DFT results

rhombohedral NbWC₂ (#166) by PBEsol → crystallographic density Dx 11.77 g/cm^3, mean nearest-neighbor separation 2.187 angstrom, unit cell dimension a 3.109 angstrom, lattice parameter c 15.20 angstrom, average distance from the Nb site to its 6 nearest neighbors 2.217 angstrom
monoclinic Er₄Gd₂Zn₂Si₇ (#12) by PBE+U → unit cell dimension a 10.42 angstrom, b-axis lattice constant 4.020 angstrom, lattice parameter c 14.39 angstrom, angle between the a and c axes of the conventional cell 92.80 degrees
MoS2, sheet by REBO (force field) (remark: without LO-TO splitting) → ω_max(Γ) 503 1/cm
beta-TaNO, +3% uniaxial strain along [100] by PBE → ΔE vs. the undeformed cell 9.340 meV per atom, uniaxial stress (+ tensile, − compressive) 9.308 GPa
rhombohedral Y₂ScInN₄ (#166), +1% biaxial strain in the (10-10) plane by PBE (remark: doubtful) → electron band mass 0.40 m_0
BaSrHf2O6 (P4/mmm), +1% biaxial strain in the (001) plane by PBE → strain perpendicular to the (001) plane -0.459 %
W2O3S3 (Cmm2), -0.5% uniaxial strain along [010] by PBE+D3(BJ) → ΔE vs. the undeformed cell 0.063 meV per atom, uniaxial stress (+ tensile, − compressive) -0.129 GPa
CsRbPdBr5F (Imm2) by rev-vdW-DF2 (remark: doubtful) → directionally averaged hole effective mass (harmonic mean) 1.044 m_0
orthorhombic PAsO₄ (#62) by r2SCAN+rVV10 (remark: without LO-TO splitting) → ω_max(Γ) 1262 1/cm
trigonal Ga₄Al₄P₇As (#156), +1% uniaxial strain along [0001], other dimensions held by PBE+D3 → electron band mass 0.32 m_0
CrTi2HfN4 (P2/m), +1.6% biaxial strain in the (001) plane, other dimensions held by PET-OMat-S (machine-learned potential) → ΔE vs. the undeformed cell 8.690 meV per atom, mean biaxial stress (tension positive) 8.382 GPa
cubic K (#229) by PET-OMAD-S (machine-learned potential) → C11 1.22 GPa, C12 6.14 GPa, C44 3.10 GPa [measured: C11 4.16 GPa (6 K), C12 3.1 GPa (cubic, single crystal, 298 K, adiabatic), C44 1.88 GPa (bcc, single crystal, 295 K, adiabatic)]